corderoite (Hg3S2Cl2) (I213) by r²SCAN => V/N 26.5 Å³/atom [experiment: volume 25.52 Å³/atom (diffraction)]
Li8Pd9Pb3 (R-3m) by r²SCAN => E_form -0.38 eV/atom
Rh12Fe3Ce (R-3m) by r²SCAN => crystal density 11.26 g/cm3, ΔE vs. competing phases 56 meV/atom, cohesive energy Ec 5.40 eV/atom, N(EF) 0.84 per eV per atom
TcRe3 (P6_3/mmc) by r²SCAN => net spin moment 0.00 μ_B/atom